Sn<sub>3</sub>AlV<sub>12</sub> (space group Pmmm, #47), under 10 GPa / r2SCAN / average volume per atom 14.0 Å3/atom
HfOS (hafnium oxysulfide) (space group P2<sub>1</sub>3, #198) / r2SCAN / average volume per atom 15.1 Å3/atom
PdNi (space group P-3m1, #164), -1% uniaxial deformation along [11-20] / PBE / average volume per atom 13.3 Å3/atom
ordered Sr<sub>0.5</sub>Ca<sub>0.5</sub>ZrO<sub>3</sub> (space group P4/mmm, #123) / LDA / average volume per atom 13.6 Å3/atom
ordered Zn<sub>0.75</sub>Cd<sub>0.25</sub>S<sub>0.5</sub>Se<sub>0.25</sub>Te<sub>0.25</sub> (space group Cm, #8), ε<sub>biax</sub> = +1.5% in the (001) plane / PET-OMAD-S (machine-learned potential) / average volume per atom 23.8 Å3/atom
SnPbSe<sub>2</sub> (space group R-3m, #166) / PBE / average volume per atom 28.8 Å3/atom
ordered Sr<sub>0.5</sub>Ca<sub>0.5</sub>O (space group Pnma, #62) / LDA / average volume per atom 15.0 Å3/atom
ordered In<sub>0.4</sub>Al<sub>0.6</sub>As (space group R3m, #160) / GFN1-xTB (tight binding) / average volume per atom 23.6 Å3/atom
rock-salt bismuth monoselenide / AM05 / average volume per atom 27.9 Å3/atom [experiment: volume = 26.87 Å³/atom (diffraction)]
PbInSe<sub>2</sub> (space group P4/mmm, #123) / MACE-MPA-0 (machine-learned potential) / average volume per atom 28.1 Å3/atom
In<sub>2</sub>Ni<sub>4</sub>K (space group I4/mcm, #140) / PBE / average volume per atom 18.1 Å3/atom
Cu<sub>3</sub>Ag<sub>2</sub>Cl<sub>4</sub>Br (space group R3m, #160) / PBEsol / average volume per atom 21.7 Å3/atom
Y2ScAlN4 (space group R-3m), +0.5% biaxial strain in the (10-10) plane / LDA / average volume per atom 11.8 Å3/atom
Cd7SSeTe5 (space group Cm, No. 8) / PET-MAD-S 1.6 (machine-learned potential) / average volume per atom 32.7 Å3/atom
NbVBa<sub>2</sub>O<sub>6</sub> (space group P4/mmm, #123), -1.5% uniaxial deformation along [001] / PBEsol / average volume per atom 12.9 Å3/atom
YSc<sub>4</sub>N<sub>5</sub> (space group I4/mmm, #139), +0.5% uniaxial deformation along [001] / PET-OMat-S (machine-learned potential) / average volume per atom 12.3 Å3/atom
wurtzite AlN (space group P63mc) / PBEsol / average volume per atom 10.5 Å3/atom [experiment: volume = 10.43 Å³/atom (diffraction)]
Al4NAsSb2 (space group R3m) / LDA / average volume per atom 22.0 Å3/atom
Re<sub>3</sub>WB<sub>8</sub> (space group Imm2, #44), ε<sub>biax</sub> = +2.4% in the (001) plane / PBEsol / average volume per atom 9.4 Å3/atom
GaAuSe<sub>2</sub> (space group P3m1, #156) / MACE-MPA-0 (machine-learned potential) / average volume per atom 26.3 Å3/atom
ordered In<sub>0.5</sub>Al<sub>0.5</sub>P<sub>0.5</sub>As<sub>0.5</sub> (space group Pm, #6), -1.5% uniaxial deformation along [010] / PBEsol / average volume per atom 23.8 Å3/atom
SnCsI<sub>2</sub>Br (space group P4/mmm, #123), P4/mmm atomic arrangement / PBEsol / average volume per atom 43.4 Å3/atom
ZnBaSe<sub>2</sub> (space group P3m1, #156), under 1 GPa / PBE / average volume per atom 33.4 Å3/atom
NiNbSi (space group F-43m, #216) / revPBE / average volume per atom 15.3 Å3/atom
Pt<sub>2</sub>Co<sub>3</sub>Mn<sub>3</sub> (space group P4mm, #99), ε<sub>biax</sub> = +2% in the (001) plane / PBE (remark: not the ground state) / average volume per atom 13.5 Å3/atom
ordered Ba<sub>0.5</sub>Ca<sub>0.5</sub>TiO<sub>3</sub> (space group P4/mmm, #123), ε<sub>biax</sub> = +1.5% in the (001) plane / rigid-ion Morse (force field) / average volume per atom 12.3 Å3/atom
CsTaS3 (space group P63mc), +1% biaxial strain in the (0001) plane / PBEsol / average volume per atom 27.5 Å3/atom
ZrGeSi4N8 (space group Pm) / GFN1-xTB (tight binding) / average volume per atom 12.0 Å3/atom
AlCuF<sub>4</sub> (space group R-3m, #166) / PBE / average volume per atom 11.0 Å3/atom
Zr2TaNbSi4 (space group P2/m), +1% biaxial strain in the (100) plane / r2SCAN / average volume per atom 18.3 Å3/atom
GeSb2Se4 (space group R-3m) / LDA / average volume per atom 23.2 Å3/atom
Ga<sub>3</sub>PAs<sub>2</sub> (space group P3m1, #156) / PET-OMat-S (machine-learned potential) / average volume per atom 22.8 Å3/atom